{"formula": "Y4PNS2", "sg": "P2/m", "xc": "PBEsol", "electron-phonon resistivity at 300 K [uOhm cm]": 25.1}
{"formula": "MgTiCuZn", "sg": "F-43m", "xc": "r2SCAN", "electron-phonon resistivity at 300 K [uOhm cm]": 18.5}
{"formula": "Al₃CoNb₃Ge₂", "sg": "#189", "xc": "PBEsol", "electron-phonon resistivity at 300 K [uOhm cm]": 54.8}
{"formula": "RuW₂Ta", "sg": "#6", "xc": "PBEsol", "electron-phonon resistivity at 300 K [uOhm cm]": 31.8}
{"formula": "Cu3Au-type SnNi₃", "measured": "SnNi3 (P63/mmc): resistivity = 6.5 μΩ cm (single crystal, 300 K, resistivity with current along c)", "xc": "r2SCAN", "remark": "doubtful", "electron-phonon resistivity at 300 K [uOhm cm]": 36.2}
{"formula": "Si₃C", "sg": "#115", "case": "+1.6% biaxial strain in (001), no Poisson relaxation", "xc": "PBEsol", "remark": "doubtful", "electron-phonon resistivity at 300 K [uOhm cm]": 53.7}
{"formula": "RhNbTaTi", "sg": "#216", "case": "lattice parameters set to TiTaMoRh values", "xc": "r2SCAN", "electron-phonon resistivity at 300 K [uOhm cm]": 23.4}
{"formula": "Mo₃W₅", "sg": "#115", "xc": "r2SCAN", "electron-phonon resistivity at 300 K [uOhm cm]": 14.8}